DFT results

## BaCaHf2O6 (Amm2, orthorhombic)
rSCAN results
E_form: -3.7 eV per atom

## TiCo (Pm-3m, cubic), -1.5% biaxial strain in the (001) plane
r²SCAN results
density of states within about 0.2 eV of the Fermi energy: 0.609 states/eV per atom
average Fermi velocity: 4.217 10⁵ m/s
spin polarization ratio near the Fermi energy: 64.94 %
largest atomic spin magnetic moment: 1.333 μB
energy difference ΔE with respect to the unstrained lattice: 6.571 meV/atom
mean in-plane stress (negative in compression): -4.773 GPa

## sinoite (disilicon dinitride oxide), +1% uniaxial strain along [001]
PET-OMAD-S+D3(BJ) (machine-learned potential) results
volume: 12 Å^3/atom
observed: unstrained Si2N2O (Cmc21): volume = 11.70 Å³/atom (diffraction)

## Al4Te2SeS (P3m1, trigonal), at 1 GPa
PBE+D3(BJ) results
remark: without LO-TO splitting
highest-frequency Γ mode without LO–TO splitting: 463 cm⁻¹